Computed values

[HSE06] trigonal LiGeBiTe3 (space group No. 156), neutral Va_Li defect, periodic cell with 24 atoms: calculated max. energy gap near E_F = 1.260 eV, calculated HOMO-LUMO gap = 0.000 eV
[GW (G0W0 from HSE06)] rhombohedral MgAl10O16 (space group No. 160), neutral Va_O defect (site 4 of 8), periodic cell with 27 atoms: calculated max. energy gap near E_F = 5.261 eV, calculated HOMO-LUMO gap = 5.261 eV
[r2SCAN] perovskite YGaO3 (space group Pnma), Sc substituting for Y, 1 in 8: calculated max. energy gap near E_F = 4.728 eV, calculated HOMO-LUMO gap = 4.728 eV
[TASK] SbSeCl (space group P21/m), neutral Se-on-Sb antisite, 24-atom cell: calculated max. energy gap near E_F = 0.406 eV, calculated HOMO-LUMO gap = 0.187 eV
[r2SCAN+D3(BJ)] monoclinic SiS2 (space group No. 14), Zn_Si defect, on 1 of 12 sublattice sites: calculated max. energy gap near E_F = 2.960 eV, calculated HOMO-LUMO gap = 0.041 eV
[LDA] CuPN2 (space group I-42d): calculated max. energy gap near E_F = 2.098 eV, calculated HOMO-LUMO gap = 2.098 eV
[vdW-DF-C09] orthorhombic MgPd3O6 (space group No. 65), Na_Mg defect, on 1 of 4 sublattice sites (remark: doubtful: a missing or small moment may come from starting with too little spin, or none): calculated max. energy gap near E_F = 0.418 eV
[M06-2X] monoclinic AsS2 (space group No. 4): calculated max. energy gap near E_F = 4.600 eV, calculated HOMO-LUMO gap = 4.600 eV
[r2SCAN] tetragonal ordered Ga0.25Al0.75Sb (space group No. 121), Te_Sb defect, on 1 of 20 sublattice sites: calculated max. energy gap near E_F = 1.060 eV, calculated HOMO-LUMO gap = 0.000 eV
[PBEsol+D3(BJ)] trigonal BaBr2 (space group No. 157): calculated max. energy gap near E_F = 4.023 eV, calculated HOMO-LUMO gap = 4.023 eV
[DSH] monoclinic AuPO4 (space group No. 15) (remark: doubtful): calculated max. energy gap near E_F = 5.247 eV
[HSE06] orthorhombic Sr2CdO3 (space group No. 44), Zn_Cd defect, on 1 of 5 sublattice sites: calculated max. energy gap near E_F = 2.889 eV, calculated HOMO-LUMO gap = 2.889 eV
[HSE06] tetragonal ordered ZnS0.75Te0.25 (space group No. 115): calculated max. energy gap near E_F = 2.126 eV, calculated HOMO-LUMO gap = 2.126 eV
[DSH] KNb3O8 (space group Cmcm): calculated max. energy gap near E_F = 5.735 eV, calculated HOMO-LUMO gap = 5.735 eV; vs experimental value: optical gap 3.7 eV (at an unstated temperature, on a powder)
[GW (G0W0 from HSE06)] NaLi2AsO4 (space group Pmn21): calculated max. energy gap near E_F = 7.830 eV, calculated HOMO-LUMO gap = 7.830 eV
[PBEsol] pyrite-type GeN2, C_Ge defect, on 1 of 16 sublattice sites: calculated max. energy gap near E_F = 1.190 eV, calculated HOMO-LUMO gap = 0.594 eV
[DD-r2SCANH] MgAgAs-type TiPtGe, Mo_Pt defect, on 1 of 8 sublattice sites (remark: doubtful: the moment doesn't fit the electron count, so bands are partly filled on this k-mesh): calculated max. energy gap near E_F = 0.518 eV, calculated HOMO-LUMO gap = 0.000 eV, net spin magnetization integrated over the cell = 3.5 μB, max. atomic spin moment m_s = 0.598 μB
[HSE06] wurtzite ZnO (space group P63mc): calculated max. energy gap near E_F = 2.533 eV, calculated HOMO-LUMO gap = 2.533 eV; vs experimental value: band gap 3.2 eV (bulk)
[vdW-DF2] β′-MoO3 (space group No. 14): calculated max. energy gap near E_F = 1.597 eV, calculated HOMO-LUMO gap = 1.597 eV; vs experimental value: MoO3 (α): band gap 3.0 eV (approximate, reported values vary from 2.7 to 3.2 eV)
[LDA] orthorhombic CsRbLi4Sb2 (space group No. 25), neutral Va_Sb defect (site 2 of 2), periodic cell with 32 atoms: calculated max. energy gap near E_F = 0.325 eV, calculated HOMO-LUMO gap = 0.000 eV
[HSE06] MgCd4S5 (space group I-4m2), neutral Cd interstitial, 30-atom cell: calculated max. energy gap near E_F = 1.300 eV, calculated HOMO-LUMO gap = 0.000 eV
[DD-RSH-CAM] Fischer's salt (K3CoN6O12), neutral Va_K defect (site 1 of 2), periodic cell with 44 atoms: calculated max. energy gap near E_F = 3.124 eV, calculated HOMO-LUMO gap = 1.274 eV, net spin magnetization integrated over the cell = 1 μB, max. atomic spin moment m_s = 0.476 μB
[HSE06+D3(BJ)] trigonal In5Ga3Se5S3 (space group No. 156): calculated max. energy gap near E_F = 1.340 eV, calculated HOMO-LUMO gap = 1.340 eV
[HSEsol+SOC] stannite Cu2CdGeSe4, Ag_Cu defect, on 1 of 8 sublattice sites: calculated max. energy gap near E_F = 0.821 eV, calculated HOMO-LUMO gap = 0.821 eV; vs experimental value: undoped Cu2CdGeSe4 (I-42m): band gap 1.29 eV (300 K)